First-principles data

Compound	Symmetry	System	Method	Remark	Calculated bandgap energy [eV]	observed
Ta4HfNb3C4	P1, no. 1	-	r²SCAN	-	0.00	-
Pb3Se4	C2/m	on the lattice of Sn3Se4	HSE12s+SOC	-	0.00	-
SrZnO2	Cmcm, no. 63	-	HSE06	-	3.77	SrZnO2 (Pnma): band gap 3.95 eV (nanostructure, optical absorption edge)
Ca4NiPt3Ga2	Cm, no. 8	-	r²SCAN	-	0.00	-
CsNaCrCl6	P312, no. 149	-	HSE06	doubtful: the run may have ended in a false, metastable or unconverged electronic or spin state	0.00	-
TiMoS3Se	P3m1, no. 156	-	r2SCAN+D3(BJ)+SOC	-	0.00	-
Ni3PdZn8	Pm-3m	-	WC	-	0.00	-
half-Heusler HfPtGe	F-43m, no. 216	-	HSE06	-	1.50	-
ordered CaGeTe1.5Se0.5	Pm, no. 6	-	HSE06	-	2.03	-
ordered MgS0.8Te0.2	I-4m2, no. 119	-	LDA+SOC	-	1.48	-
wurtzite GaP	P63mc	-1.5% biaxial strain in the (11-20) plane	B3LYP	-	2.42	GaP (wurtzite, P63mc): band gap 2.13 eV (nanostructure, 4 K)
WTiZrSnS8	P-1, no. 2	-	HSEsol	-	0.00	-
ordered Mg0.4Cd0.4Hg0.2Te	R3m, no. 160	-2.4% biaxial strain in the (0001) plane	HSEsol+SOC	-	1.05	-
NbIrPb	F-43m, no. 216	on the lattice of NbIrSn	GW (G₀W₀@PBEsol)	-	1.00	-
LaAuGa6	P4/mmm, no. 123	at 20 GPa	HSE06	-	0.00	-
ordered In0.5Ga0.5AlO3	R3m, no. 160	-	r2SCAN+D3(BJ)	-	3.10	-
LaAl2Si2	P-3m1, no. 164	+3% biaxial strain in the (0001) plane	r²SCAN	-	0.00	-
Ba2La4SO7	R3m, no. 160	+1.5% biaxial strain in the (0001) plane	r²SCAN	-	3.95	-
CaTlSbBr2Cl4	C2, no. 5	+1.5% uniaxial strain along [001]	DD-r2SCANH	-	4.71	-
Sn3PtS6Se2	P3m1	-2.4% uniaxial strain along [11-20]	HSE12	-	1.20	-
Ag2InSnSb2	R3m, no. 160	-2.25% uniaxial strain along [0001], other dimensions held	SCAN	-	0.00	-
Cs2SCl4IBr	I4mm, no. 107	-	GW (G₀W₀@HSE06)	-	3.53	-
CsYHgBr6	P312, no. 149	at 1 GPa	GW (G₀W₀@PBE)	-	3.67	-
In2TeS4	C2/m, no. 12	-	RS-DDH+SOC	-	1.86	-